DFT results

When ordered CaMg<sub>1.75</sub>Zn<sub>0.25</sub> (Amm2, No. 38) ((001) in-plane biaxial strain of +2%) is calculated with MACE-MPA-0 (machine-learned potential), the average volume per atom is 28.0 Å3/atom.

We ran MACE-MPA-0+D3(BJ) (machine-learned potential) on HfGeO<sub>4</sub> (hafnium germanate) (Cmmm, No. 65) (shear strain of +1.8% between the [001] and [100] directions) and found that its lowest zone-centre optic mode frequency (negative when imaginary) is 121.3 cm-1.

When NiCrAlO<sub>4</sub> (Imma, No. 74) is calculated with PBE+U, the computed band gap on the k-point mesh, which may exceed the true gap (0 if below 0.1 eV) is 3.37 eV.

We ran DFT-PBEsol on a sheet of CdMnCl4 and found that its unit-cell edge length a is 3.715 Å, its lattice parameter b is 6.466 Å, its mean distance to the closest neighbouring atom is 2.537 Å, its thickness between the outermost atoms is 2.845 Å, its min. Cd–1NN distance is 2.608 Å and its longest Cd bond length in the first coordination shell is 2.625 Å.

We ran DFT-PBEsol on a sheet of ScSbSe2Te (remark: without LO-TO splitting) and found that its ω<sub>max</sub>(Γ) is 261 cm-1.

When ordered W<sub>0.5</sub>Mo<sub>0.5</sub>S<sub>0.5</sub>Se<sub>1.5</sub> (P3m1, No. 156) is calculated with HSE06@PBE, the computed direct gap E<sub>g</sub>,dir is 1.811 eV.

We ran AM05 on Sc2AlGaN4 (P-1) (P-1 order with 60% unlike pairs) and found that its ΔE<sub>f</sub> is -1.44 eV/atom.

When ordered Cd<sub>0.75</sub>Zn<sub>0.25</sub>O (Imm2, No. 44) is calculated with DFT-PBE, the ΔE<sub>f</sub> is -1.06 eV/atom.

When Sr<sub>3</sub>TiRuO<sub>7</sub> (I4mm, No. 107) is calculated with DFT-PBE (remark: doubtful), the magnetization M is 0.06 μB/atom.

We ran BLYP on rock-salt ScS (Fm-3m) (-0.75% biaxial strain in the (110) plane) (remark: without LO-TO splitting) and found that its ω<sub>max</sub>(Γ) is 282 cm-1.

When BaPbRu2O6 (P4/mmm) is calculated with DFT-PBE, the D(E) averaged from about 0.2 eV below to about 0.2 eV above E<sub>F</sub> is 0.565 states/eV per atom, the spin polarization P close to the Fermi level is 0.69 % and the maximum atom-resolved spin moment is 1.058 Bohr magnetons.

When ordered Ta<sub>0.5</sub>Nb<sub>0.5</sub>Co<sub>3</sub> (P-6m2, No. 187) (uniaxial ε_[11-20] = +1.5%, ε<sub>⊥</sub> = 0) is calculated with rSCAN, the D(E) averaged from about 0.2 eV below to about 0.2 eV above E<sub>F</sub> is 0.886 states/eV per atom.

We ran r²SCAN+D3(BJ) on TaMo3S7Te (Cm) (-1% biaxial strain in the (100) plane) and found that its unit-cell edge length a is 25.77 Å, its lattice parameter b is 3.225 Å, its length of lattice vector c is 5.576 Å, its volumetric mass density is 6.023 g/cm³, its mean distance to the closest neighbouring atom is 2.430 Å and its min. S–1NN distance is 2.389 Å.

When GeBiInTe4 (I-4m2) (at 4 GPa) is calculated with DFT-PBE (remark: doubtful), the D(E) averaged from about 0.2 eV below to about 0.2 eV above E<sub>F</sub> is 0.267 states/eV per atom.

When w-boron nitride ((0001) in-plane biaxial strain of +2%) is calculated with DFT (LDA), the computed energy gap is 5.09 eV. In the lab, unstrained BN (hexagonal layered, P63/mmc) shows a band gap of 6.08 eV (two-photon excitation spectroscopy).

When Be3CS (P3m1) (-3.6% biaxial strain in the (0001) plane) is calculated with PBE+D3(BJ) (remark: without LO-TO splitting), the ω<sub>max</sub>(Γ) is 780 cm-1.